First-principles data

formula & space group & case & measured & functional & remark & result \\
\hline
RbNbS₃ & Amm2 & - & - & r²SCAN & doubtful: the gap is so narrow that the bands may be inverted & hole conductivity effective mass (directional harmonic mean) 0.600 m₀ \\
PdIn & Pm-3m & at 3 GPa & - & r²SCAN & - & cell volume per atom 17 A^3/atom \\
Cd₆S₄TeSe & R3 & - & - & GLLB-SC & - & effective mass of electrons 0.14 m₀ \\
beta-MgCl₂ & P-3m1 & +1% biaxial strain in the (0001) plane & - & PBEsol+D3(BJ) & without LO-TO splitting & maximum zone-center phonon frequency (no LO-TO splitting) 364 cm⁻¹ \\
2H-WS₂ & - & - & density = 7.5 g/cm³ (tungstenite, hexagonal, 283 K), a = 3.153, c = 12.343 Å (hexagonal 2H, powder, 300 K, X-ray PDF refinement) & rev-vdW-DF2 & - & ρ 7.631 g/cm^3; mean nearest-neighbour distance 2.416 Å; cell parameter a 3.170 Å; lattice parameter c 12.40 Å; mean S-site bond distance (CN = 3) 2.416 Å \\
SnSi₂ & C2/m & +1% uniaxial strain along [001] & - & GGA-PBE & - & density of states N(E) averaged over approximately EF ± 0.4 eV 0.158 states/eV per atom; elastic strain energy 0.629 meV per atom; uniaxial stress (+ tensile, − compressive) 0.830 GPa \\
zinc-blende AlAs & F-43m & +1.6% biaxial strain in the (110) plane & unstrained AlAs (F-43m): density = 3.73 g/cm³ (300 K) & r²SCAN & - & ρ 3.616 g/cm^3; mean nearest-neighbour distance 2.468 Å; minimum first-shell distance around Al 2.468 Å; longest Al bond length in the first coordination shell 2.487 Å; relative change in the (110) interplanar spacing -0.856 % \\
ZnSnN₂ & R3m & - & - & PET-OMAD-S (machine-learned potential) & - & cell volume per atom 14 A^3/atom \\
AgBS2 & R3m & - & - & GGA-PBE & - & ρ 4.537 g/cm^3; mean nearest-neighbour distance 2.015 Å; cell parameter a 3.404 Å; lattice parameter c 20.00 Å; mean Ag-site bond distance (CN = 4) 2.530 Å \\
NaLiSc2Hf4O12 & Pm & - & - & MACE-MPA-0 (machine-learned potential) & - & formation energy -3.4 eV/atom \\
YScAl2N4 & Pmmm & - & - & AM05 & - & hole conductivity effective mass (directional harmonic mean) 0.288 m₀ \\
CaSnZnO3 & P4mm & - & - & rev-vdW-DF2 & - & cell parameter a 3.941 Å; lattice parameter c 12.06 Å; ρ 4.827 g/cm^3; mean nearest-neighbour distance 2.133 Å; minimum first-shell distance around Ca 2.265 Å; longest Ca bond length in the first coordination shell 2.267 Å \\
GeHf₂N₄ & P2₁/m & - & - & DFT-LDA & - & computed band gap Eg 1.6 eV \\
In₂GaAlO₆ & Cm & - & - & GGA-PBE & - & effective mass of electrons 0.22 m₀ \\
In₃AlP₄ & R3m & - & - & r²SCAN+D3(BJ) & - & cell volume per atom 24 A^3/atom \\
Na2MnP2O7 & Imma & - & - & PBE+U & - & largest local spin magnetic moment μ_spin 4.620 Bohr magnetons \\